{"compound": "MgCu₂SiS₄", "space_group": "Pmn2₁", "system": "Mo-on-Si substitution, 1 in 4", "method": "r2SCAN+rVV10", "net spin magnetic moment per cell [μB]": 2, "highest spin magnetic moment among all atomic sites [μB]": 1.274}
{"compound": "BaCu₂O₂", "space_group": "I4₁/amd", "system": "Mn-on-Cu substitution, 1 in 12", "method": "PBEsol", "net spin magnetic moment per cell [μB]": 4, "highest spin magnetic moment among all atomic sites [μB]": 3.230}
{"compound": "C14 Be₂W", "system": "Cr-on-W substitution, 1 in 12", "method": "r²SCAN", "unit-cell edge length a [Å]": 4.422, "lattice constant c [Å]": 7.270, "mean dopant-site bond length (CN = 16) [Å]": 2.608, "relative change in mean atomic volume [%]": -1.296}
{"compound": "chalcopyrite cadmium silicon arsenide", "system": "Zr-on-Cd substitution, 1 in 8", "method": "r2SCAN+D3(BJ)-ATM", "substitution energy [eV]": 0.6}
{"compound": "Ti₂ZnN", "space_group": "Cmcm", "system": "(001)-oriented surface, 8.3 Å film", "method": "PBEsol", "electronic density of states near the Fermi level (within about 0.2 eV) [states/eV per atom]": 0.722}
{"compound": "Ga₆Al₂N₅P₃", "space_group": "Pm", "system": "Ge-on-P substitution (site 1 of 3), 1 in 6", "method": "HSE06", "remark": "doubtful: the cell isn't fully relaxed", "calculated gap between the highest occupied and lowest unoccupied levels [eV]": 0.000}
{"compound": "Mg8Bi", "space_group": "I4/mmm", "system": "(101) surface, 12.1 Å film", "method": "HSEsol+SOC", "electron work function [eV]": 3.5}
{"compound": "InAl₄PAs₄", "space_group": "Cm", "system": "(010)-oriented surface, 6.1 Å film", "method": "PBEsol", "CBM depth below vacuum [eV]": 5.0}
{"compound": "Ba₂ZrTiO₆", "space_group": "P4mm", "system": "Ta-on-Zr substitution, 1 in 4", "lab value": "undoped Ba2ZrTiO6 (alloy, Pm-3m): band gap = 3.3 eV (diffuse reflectance)", "method": "DD-PBE0", "remark": "doubtful: the k-mesh, or the interpolation on it, may be too coarse", "calculated widest band gap in the vicinity of the Fermi level [eV]": 3.820}
{"compound": "Mg₂RuCoSb₂", "space_group": "C2/c", "system": "neutral antisite Mg on the Co sublattice, 24-atom cell, from the pure elements", "method": "r²SCAN", "remark": "doubtful: it includes the strain energy of another functional's geometry", "formation energy E_f [eV]": 0.4}
{"compound": "Hf₂Zr₃C₂N₃", "space_group": "Cm", "system": "neutral missing N atom (site 3 of 3), 30-atom cell, from the pure elements", "method": "PBEsol", "formation energy E_f [eV]": 3.1}
{"compound": "CrRh", "space_group": "P4/mmm", "method": "r²SCAN", "unit-cell edge length a [Å]": 2.627, "lattice constant c [Å]": 3.653}
{"compound": "Al2O3", "space_group": "P63/mmc", "system": "(10-10) surface, 10.5 Å film", "method": "HSE06", "mean distance to the closest neighbouring atom [Å]": 1.823, "z_max − z_min of the slab's atomic positions [Å]": 9.452, "minimum distance between any two atoms [Å]": 1.694}
{"compound": "Ti₅Nb₄", "space_group": "Fmmm", "method": "HSE06", "formation energy from the elements [eV atom⁻¹]": 0.1}
{"compound": "MnFe₂Ni₃", "space_group": "P4/nmm", "method": "r²SCAN", "remark": "doubtful: it relaxed to a cell whose proportions differ from the given one's by over 8%", "net magnetization [Bohr magnetons per atom]": 2.0}
{"compound": "Zr₃MnAl₃Si₂", "space_group": "P6̄2m", "method": "SevenNet-l3i5 (machine-learned potential)", "atomic volume [Å³/atom]": 17}